Formula	Space group	Case	Theory	Remark	Result	observed
BiCsHg	P63/mmc, hexagonal	-	r²SCAN+rVV10	-	formation energy -0.41 eV/atom	-
Ba2IrO4	I4/mmm, tetragonal	-	DFT-r2SCAN	-	shear modulus 55 GPa; Young's modulus 144 GPa	-
Mg8Zn3SnTe12	P1	-	r²SCAN+rVV10	-	volume 32.6 Å³/atom	-
ordered GaSb0.25As0.75	P-43m, cubic	As_i	r²SCAN+rVV10, against HSE06's band edges	-	defect's acceptor level, above the valence-band top 0.50 eV; defect's deepest level, from the nearer band edge 0.33 eV	-
HfTe2 (100)	Fd-3m, cubic	-	PET-MAD, on structures that it relaxed and DFT didn't	on (100), nearest to Hf and Te	energy of H2's fragments side by side by a learned potential, which relaxed the structures 0.38 eV	-
BaBr3Cu	Pnma, orthorhombic	-	r²SCAN+rVV10	-	shear modulus 11 GPa; Young's modulus 30 GPa	-
CsCl-type CdNd	-	-	DFT-r2SCAN	-	formation energy -0.38 eV/atom	-
ordered Cd0.8Zn0.2Te	I-4, tetragonal	-	r²SCAN+rVV10	-	calculated band gap 1.28 eV	Cd0.8Zn0.2Te (alloy, F-43m): optical gap = 1.57 eV (300 K, transmission cut-on energy, optical transmission)
V20PtSi4C7	Cmm2	(021) surface	DFT-r2SCAN	-	surface energy 2.47 J/m2	-
AlMnTa (100)	Cmcm, orthorhombic	slab: large	RPBE	-	adsorption energy of H by RPBE -0.73 eV; adsorption energy of S by RPBE -3.19 eV; adsorption energy of H less that of S by RPBE 2.46 eV	-
I2SiTh2	P-3m1, trigonal	-	vdW-DF3-opt2	-	magnetic moment 0.00 μB/atom	-
Sr2IrO4	I4/mmm	-	DFT-r2SCAN	-	volume 13.8 Å³/atom	Sr2IrO4 (I41/acd): volume = 13.89 Å³/atom (diffraction)
TaN	P-62m	(10-11) surface	DFT-r2SCAN	-	work function 4.01 eV	TaN (phase not stated): work function = 4.3 eV (film, approximate, gate metal)
CaPdSn2	Cmcm, orthorhombic	-	DFT-r2SCAN	-	volume 23.2 Å³/atom	-
Li4O5Ta	I4/m, tetragonal	-	DFT-PBEsol	-	bulk modulus 94 GPa	-
Hf3Zr2Si4	P41212	(201) surface	DFT-r2SCAN	-	surface energy 2.11 J/m2	-
ClOV	Pmmn, orthorhombic	-	r²SCAN+U+rVV10	-	magnetic moment 0.00 μB/atom	-
SiTa2V3 (11-20)	P63/mmc, hexagonal	-	DFT-PBEsol	-	work function 3.84 eV	-
N3TiZr2 (010)	Immm, orthorhombic	-	DFT-r2SCAN	-	adsorption energy of F by r2SCAN -2.431 eV	-
Ag2ZnSiSe4	I-4	-	r²SCAN+rVV10	-	elongation of the equilibrium shape 1.14; flatness of the equilibrium shape 1; share of the equilibrium shape on its main form of face 67 %; mean surface energy of the equilibrium shape 0.49 J/m²; formation energy of a 5 nm particle -0.351 eV per atom; sphericity of the equilibrium shape 0.92	-
F5SrY (010)	C2/c, monoclinic	-	DFT-r2SCAN	-	ionization potential 7.54 eV	-
Ba3MgTa2O9	P-3m1	-	DFT-HSE06	-	volume 13.7 Å³/atom	volume = 13.65 Å³/atom (diffraction)
La4SbTe3	I4/mmm, tetragonal	-	r²SCAN+rVV10	-	magnetic moment 0.00 μB/atom	-
B2V3	P4/mbm, tetragonal	-	DFT-r2SCAN	-	elongation of the equilibrium shape 1; flatness of the equilibrium shape 1.06; share of the equilibrium shape on its main form of face 37.7 %; mean surface energy of the equilibrium shape 3.73 J/m²; formation energy of a 5 nm particle -0.512 eV per atom; sphericity of the equilibrium shape 0.96	-